Computed values

When orthorhombic LaMoO₃ (space group Pnma) (temperature: 300) is calculated with Boltzmann equation in r²SCAN+U (remark: without scattering by spins), the mean lattice thermal conductivity in r2SCAN+U at 300 K is 5.25 W/(m K), the lattice thermal conductivity in its worst direction at 300 K by the Boltzmann equation in r2SCAN+U is 5.05 W/(m K) and the ratio of the best direction's lattice thermal conductivity to the worst's at 300 K by the Boltzmann equation in r2SCAN+U is 1.07.
We ran Boltzmann equation in r²SCAN+U on normal spinel MnGa₂O₄ (temperature: 300) (remark: without scattering by spins) and found that its mean lattice thermal conductivity in r2SCAN+U at 300 K is 16.14 W/(m K), its lattice thermal conductivity in its worst direction at 300 K by the Boltzmann equation in r2SCAN+U is 16.14 W/(m K) and its ratio of the best direction's lattice thermal conductivity to the worst's at 300 K by the Boltzmann equation in r2SCAN+U is 1.00.
We ran Boltzmann equation in r²SCAN+U on triclinic CuHgMn₂O₆ (space group P1) (temperature: 300) (remark: without scattering by spins) and found that its mean lattice thermal conductivity in r2SCAN+U at 300 K is 3.10 W/(m K), its lattice thermal conductivity in its worst direction at 300 K by the Boltzmann equation in r2SCAN+U is 1.86 W/(m K) and its ratio of the best direction's lattice thermal conductivity to the worst's at 300 K by the Boltzmann equation in r2SCAN+U is 2.08.
We ran Boltzmann equation in r²SCAN+U on orthorhombic Mn₂VO₅ (space group Pnma) (temperature: 300) (remark: without scattering by spins) and found that its mean lattice thermal conductivity in r2SCAN+U at 300 K is 2.48 W/(m K), its lattice thermal conductivity in its worst direction at 300 K by the Boltzmann equation in r2SCAN+U is 2.04 W/(m K) and its ratio of the best direction's lattice thermal conductivity to the worst's at 300 K by the Boltzmann equation in r2SCAN+U is 1.51.
When monoclinic Ti₂VO₄ (space group C2/m) (temperature: 300) is calculated with Boltzmann equation in r²SCAN+U (remark: without scattering by spins), the mean lattice thermal conductivity in r2SCAN+U at 300 K is 18.72 W/(m K), the lattice thermal conductivity in its worst direction at 300 K by the Boltzmann equation in r2SCAN+U is 13.92 W/(m K) and the ratio of the best direction's lattice thermal conductivity to the worst's at 300 K by the Boltzmann equation in r2SCAN+U is 1.58.
We ran Boltzmann equation in r²SCAN+U on layered LiCrO2 (space group R-3m) (temperature: 300) (remark: without scattering by spins) and found that its mean lattice thermal conductivity in r2SCAN+U at 300 K is 15.34 W/(m K), its lattice thermal conductivity in its worst direction at 300 K by the Boltzmann equation in r2SCAN+U is 5.34 W/(m K) and its ratio of the best direction's lattice thermal conductivity to the worst's at 300 K by the Boltzmann equation in r2SCAN+U is 3.81.
When orthorhombic NiSO₄ (space group Pnma) (temperature: 300) is calculated with Boltzmann equation in r²SCAN+U (remark: without scattering by spins), the mean lattice thermal conductivity in r2SCAN+U at 300 K is 3.71 W/(m K), the lattice thermal conductivity in its worst direction at 300 K by the Boltzmann equation in r2SCAN+U is 3.27 W/(m K) and the ratio of the best direction's lattice thermal conductivity to the worst's at 300 K by the Boltzmann equation in r2SCAN+U is 1.34.
When orthorhombic MnV₂O₅ (space group Cmcm) (temperature: 300) is calculated with Boltzmann equation in r²SCAN+U (remark: without scattering by spins), the mean lattice thermal conductivity in r2SCAN+U at 300 K is 4.18 W/(m K), the lattice thermal conductivity in its worst direction at 300 K by the Boltzmann equation in r2SCAN+U is 2.97 W/(m K) and the ratio of the best direction's lattice thermal conductivity to the worst's at 300 K by the Boltzmann equation in r2SCAN+U is 1.78.
We ran Boltzmann equation in r²SCAN+U on TiVO3 (space group R-3) (temperature: 300) (remark: without scattering by spins) and found that its mean lattice thermal conductivity in r2SCAN+U at 300 K is 15.81 W/(m K), its lattice thermal conductivity in its worst direction at 300 K by the Boltzmann equation in r2SCAN+U is 14.98 W/(m K) and its ratio of the best direction's lattice thermal conductivity to the worst's at 300 K by the Boltzmann equation in r2SCAN+U is 1.17.
When kagome-staircase Ni₃V₂O₈ (temperature: 300) is calculated with Boltzmann equation in r²SCAN+U (remark: without scattering by spins), the mean lattice thermal conductivity in r2SCAN+U at 300 K is 12.48 W/(m K), the lattice thermal conductivity in its worst direction at 300 K by the Boltzmann equation in r2SCAN+U is 10.57 W/(m K) and the ratio of the best direction's lattice thermal conductivity to the worst's at 300 K by the Boltzmann equation in r2SCAN+U is 1.32.
When triclinic MgFeBr₄ (space group P1̄) (temperature: 300) is calculated with Boltzmann equation in r²SCAN+U+rVV10 (remark: without scattering by spins), the mean lattice thermal conductivity in r2SCAN+U at 300 K is 2.67 W/(m K), the lattice thermal conductivity in its worst direction at 300 K by the Boltzmann equation in r2SCAN+U is 0.67 W/(m K) and the ratio of the best direction's lattice thermal conductivity to the worst's at 300 K by the Boltzmann equation in r2SCAN+U is 5.86.
When tetragonal SnVO₄ (space group P4̄2₁m) (temperature: 300) is calculated with Boltzmann equation in r²SCAN+U (remark: without scattering by spins), the mean lattice thermal conductivity in r2SCAN+U at 300 K is 9.18 W/(m K), the lattice thermal conductivity in its worst direction at 300 K by the Boltzmann equation in r2SCAN+U is 8.87 W/(m K) and the ratio of the best direction's lattice thermal conductivity to the worst's at 300 K by the Boltzmann equation in r2SCAN+U is 1.10.
When MnPd3O6 (space group P2/m) (temperature: 300) is calculated with Boltzmann equation in r²SCAN+U (remark: without scattering by electrons or spins; metallic, and in good metals electrons carry most of the heat; the lattice part leaves out scattering by electrons, so may be too high), the mean lattice thermal conductivity in r2SCAN+U at 300 K is 24.53 W/(m K), the lattice thermal conductivity in its worst direction at 300 K by the Boltzmann equation in r2SCAN+U is 12.66 W/(m K) and the ratio of the best direction's lattice thermal conductivity to the worst's at 300 K by the Boltzmann equation in r2SCAN+U is 3.02.
We ran Boltzmann equation in r²SCAN+U on Cu2NiTeO6 (space group Ibca) (temperature: 300) (remark: without scattering by spins) and found that its mean lattice thermal conductivity in r2SCAN+U at 300 K is 1.66 W/(m K), its lattice thermal conductivity in its worst direction at 300 K by the Boltzmann equation in r2SCAN+U is 1.61 W/(m K) and its ratio of the best direction's lattice thermal conductivity to the worst's at 300 K by the Boltzmann equation in r2SCAN+U is 1.08.
We ran Boltzmann equation in r²SCAN+U on Gd3CuO6 (space group P-1) (temperature: 300) (remark: without scattering by spins) and found that its mean lattice thermal conductivity in r2SCAN+U at 300 K is 3.82 W/(m K), its lattice thermal conductivity in its worst direction at 300 K by the Boltzmann equation in r2SCAN+U is 3.29 W/(m K) and its ratio of the best direction's lattice thermal conductivity to the worst's at 300 K by the Boltzmann equation in r2SCAN+U is 1.27.
We ran Boltzmann equation in r²SCAN+U on inverse spinel NiFe₂O₄ (space group P4₁22) (temperature: 300) (remark: without scattering by spins) and found that its mean lattice thermal conductivity in r2SCAN+U at 300 K is 26.86 W/(m K), its lattice thermal conductivity in its worst direction at 300 K by the Boltzmann equation in r2SCAN+U is 26.64 W/(m K) and its ratio of the best direction's lattice thermal conductivity to the worst's at 300 K by the Boltzmann equation in r2SCAN+U is 1.02. In experiments on NiFe2O4 (Fd-3m), the thermal conductivity is 12.3 W/(m K) (polycrystal, 93.3% dense, 300 K, laser flash diffusivity).
We ran Boltzmann equation in r²SCAN+U on La2FeAlO6 (space group P21/c) (temperature: 300) (remark: without scattering by spins) and found that its mean lattice thermal conductivity in r2SCAN+U at 300 K is 4.39 W/(m K), its lattice thermal conductivity in its worst direction at 300 K by the Boltzmann equation in r2SCAN+U is 3.48 W/(m K) and its ratio of the best direction's lattice thermal conductivity to the worst's at 300 K by the Boltzmann equation in r2SCAN+U is 1.42.
When double perovskite Ba₂NiMoO₆ (space group Fm3̄m) (temperature: 300) is calculated with Boltzmann equation in r²SCAN+U (remark: without scattering by spins), the mean lattice thermal conductivity in r2SCAN+U at 300 K is 6.59 W/(m K), the lattice thermal conductivity in its worst direction at 300 K by the Boltzmann equation in r2SCAN+U is 6.59 W/(m K) and the ratio of the best direction's lattice thermal conductivity to the worst's at 300 K by the Boltzmann equation in r2SCAN+U is 1.00.
When monoclinic Al₂VO₅ (space group C2/c) (temperature: 300) is calculated with Boltzmann equation in r²SCAN+U (remark: without scattering by spins), the mean lattice thermal conductivity in r2SCAN+U at 300 K is 14.9 W/(m K), the lattice thermal conductivity in its worst direction at 300 K by the Boltzmann equation in r2SCAN+U is 13.65 W/(m K) and the ratio of the best direction's lattice thermal conductivity to the worst's at 300 K by the Boltzmann equation in r2SCAN+U is 1.21.
We ran Boltzmann equation in r²SCAN+U on K2CeMnO4 (space group P2/c) (temperature: 300) (remark: without scattering by spins) and found that its mean lattice thermal conductivity in r2SCAN+U at 300 K is 1.72 W/(m K), its lattice thermal conductivity in its worst direction at 300 K by the Boltzmann equation in r2SCAN+U is 1.54 W/(m K) and its ratio of the best direction's lattice thermal conductivity to the worst's at 300 K by the Boltzmann equation in r2SCAN+U is 1.26.
We ran Boltzmann equation in r²SCAN+U on rhombohedral MgNi₄O₈ (space group R3̄m) (temperature: 300) (remark: without scattering by spins) and found that its mean lattice thermal conductivity in r2SCAN+U at 300 K is 31.4 W/(m K), its lattice thermal conductivity in its worst direction at 300 K by the Boltzmann equation in r2SCAN+U is 15.13 W/(m K) and its ratio of the best direction's lattice thermal conductivity to the worst's at 300 K by the Boltzmann equation in r2SCAN+U is 2.61.
We ran Boltzmann equation in r²SCAN+U on orthorhombic ZrV₂O₄ (space group Cmmm) (temperature: 300) (remark: without scattering by spins) and found that its mean lattice thermal conductivity in r2SCAN+U at 300 K is 15.95 W/(m K), its lattice thermal conductivity in its worst direction at 300 K by the Boltzmann equation in r2SCAN+U is 10.27 W/(m K) and its ratio of the best direction's lattice thermal conductivity to the worst's at 300 K by the Boltzmann equation in r2SCAN+U is 2.64.
We ran Boltzmann equation in r²SCAN+U on Cu2MgSiO5 (space group C2/m) (temperature: 300) (remark: without scattering by spins) and found that its mean lattice thermal conductivity in r2SCAN+U at 300 K is 6.52 W/(m K), its lattice thermal conductivity in its worst direction at 300 K by the Boltzmann equation in r2SCAN+U is 4.02 W/(m K) and its ratio of the best direction's lattice thermal conductivity to the worst's at 300 K by the Boltzmann equation in r2SCAN+U is 2.56.